Computed values

| Crystal | Symmetry | Method | Result | observed |
|---|---|---|---|---|
| Mg3RhO6 | Ia-3 | r2SCAN | total magnetic moment per atom 0.00 μ_B/atom | - |
| NiCr2ZrO6 | P21/c | r2SCAN+U | total magnetic moment per atom 0.00 μ_B/atom | - |
| Ti3Nb2Sb | C222 | r2SCAN | mean atomic volume 17.9 A^3/atom | - |
| Ni(BF4)F2 | P-1 | r2SCAN+U | computed lowest direct bandgap 1.20 eV | - |
| Mn2VSi | Fm-3m | r2SCAN | total magnetic moment per atom 0.25 μ_B/atom | - |
| CuZnAlSe3 | C2221 | r2SCAN | shear modulus G 31 GPa; modulus of elasticity in tension 81 GPa | - |
| Ac2O2Se | Pnma | r2SCAN+rVV10 | formation energy -3.35 eV atom⁻¹ | - |
| Cu2GeO5 | P-1 | r2SCAN | mean atomic volume 10.3 A^3/atom | - |
| ThFeCH | P42/mmc | r2SCAN | mass density 9.52 g cm⁻³; energy above the convex hull of competing phases 61 meV/atom; E_coh 5.49 eV atom⁻¹; density of states at the Fermi energy 0.14 per eV per atom | - |
| quartz (SiO2) | P3121 | r2SCAN | mean atomic volume 12.7 A^3/atom | volume = 12.55 Å³/atom (diffraction) |
| Ni3In2Bi5 | P-3m1 | r2SCAN+rVV10 | mean atomic volume 28.5 A^3/atom | - |
| PdCu2Sb2 | P21/m | r2SCAN+rVV10 | total magnetic moment per atom 0.00 μ_B/atom | - |